Computed values

With rMS-RPBEl, we obtain for hexagonal AgAuSr (11-20) (P-6m2) (11.8 Å thick layer) (remark: doubtful: it includes the strain energy of another functional's geometry) a surface energy of 0.7 J m-2. Calculations on tetragonal GaAlTe5 (I-4) with PET-OMat-S (machine-learned potential) yield an E_f of -0.3 eV per atom. Calculations on monoclinic RuLa3Te (C2/m) with r2SCAN meta-GGA yield a unit cell dimension a of 12.45 Å, a unit-cell parameter b of 4.439 Å, a length of lattice vector c of 11.48 Å, a ρ_calc of 7.033 g/cm^3, a mean nearest-neighbour (NN) spacing of 2.943 Å and a lattice parameter β (conventional cell) of 106.1 deg. Calculations on a sheet of GaSe (C2/m) (1 layer) with HSE06+D3(BJ) yield a theoretical bandgap of 2.8 eV. When GaSe (monolayer, P-6m2) is measured, the band gap is 3.5 eV (monolayer, film, scanning tunnelling spectroscopy).